| Crystal | Symmetry | Case | Functional | Mean atomic volume [Å³/atom] | measured |
|---|---|---|---|---|---|
| C12H8Br2AgN4 | P-1 | - | LDA | 11.1 | - |
| PdIn | Pm-3m | +3% biaxial strain in the (111) plane | vdW-DF-cx | 18.1 | - |
| Au<sub>2</sub>InBS<sub>4</sub> | I-4 | - | PET-OMAD-S (machine-learned potential) | 19.3 | - |
| Hf2TiS4Se2 | Cm | - | HSE06+D3 | 22.6 | - |
| Ag<sub>2</sub>SiSSe<sub>2</sub> | Cmc2<sub>1</sub> | - | PBEsol | 22.5 | - |
| LiAlSe2 | Fdd2 | - | PBEsol | 22.9 | - |
| fergusonite gadolinium niobate | - | - | r²SCAN | 12.7 | - |
| Hf<sub>2</sub>W<sub>2</sub>N<sub>3</sub> | Imm2 | - | PBEsol | 11.7 | - |
| Co21Ga2B6 | Fm-3m | - | PBEsol | 9.6 | - |
| GaScO<sub>3</sub> | R3m | - | r²SCAN | 11.6 | - |
| LiTaO<sub>2</sub> | P6<sub>3</sub>/mmc | - | r²SCAN | 9.5 | - |
| C<sub>6</sub>H<sub>10</sub>Cl<sub>4</sub>N<sub>4</sub>Pt | P-1 | at 1.5 GPa | rVV10 | 11.5 | C6H10Cl4N4Pt (P-1) at ambient pressure: volume = 12.77 Å³/atom (293 K, diffraction) |